{"compound": "orthorhombic Li₂TaO₃", "space_group": "Immm, No. 71", "method": "MACE-MPA-0 (machine-learned potential)", "volume [Å³ per atom]": 9}
{"compound": "orthorhombic Hf₂FeIr₃", "space_group": "Cmmm, No. 65", "system": "+1.5% [001] uniaxial strain", "method": "PBEsol", "volume [Å³ per atom]": 15}
{"compound": "orthorhombic Ag₃BiSe₄", "space_group": "Amm2, No. 38", "method": "SevenNet-0 (machine-learned potential)", "volume [Å³ per atom]": 27}
{"compound": "tetragonal ZrCoGe₂", "space_group": "P4/nmm, No. 129", "method": "MACE-MPA-0 (machine-learned potential)", "remark": "without LO-TO splitting", "highest zone-center phonon [cm⁻¹]": 294}
{"compound": "rhombohedral Y₆WS₁₂", "space_group": "R-3, No. 148", "method": "r2SCAN+rVV10", "theoretical smallest direct gap [eV]": 0.966}
{"compound": "monoclinic SnCd₃S₄", "space_group": "Pm, No. 6", "method": "B3LYP", "theoretical band gap [eV]": 2.0}
{"compound": "hexagonal Au₂InSb₂", "space_group": "P6₃/mmc, No. 194", "method": "LDA", "remark": "doubtful", "density of states within about 0.2 eV of the Fermi level [states/eV per atom]": 0.363}
{"compound": "monoclinic MgBePbGeAs₄", "space_group": "C2, No. 5", "method": "SCAN", "theoretical band gap [eV]": 0.3}
{"compound": "monoclinic Ag₃P₁₁", "space_group": "Cm, No. 8", "system": "-3% equibiaxial strain in (001)", "experiment": "unstrained Ag3P11 (Cm): volume = 20.31 Å³/atom (diffraction)", "method": "r2SCAN", "volume [Å³ per atom]": 20}
{"compound": "triclinic C₂₂H₂₄S₂", "space_group": "P-1, No. 2", "system": "at p = 1.5 GPa", "method": "HSE06+D3", "remark": "doubtful", "hole mass (harmonic mean over directions) [m_e]": 2.416}
{"compound": "hexagonal ZnTe", "space_group": "P6₄22, No. 181", "system": "-2.4% equibiaxial strain in (11-20)", "experiment": "unstrained ZnTe (F-43m): electron mass = 0.13 m_e", "method": "HSE06", "electron effective mass [electron masses]": 0.09}
{"compound": "tetragonal K₃Ca₂F₇", "space_group": "I4/mmm, No. 139", "method": "TM", "theoretical band gap [eV]": 5.8}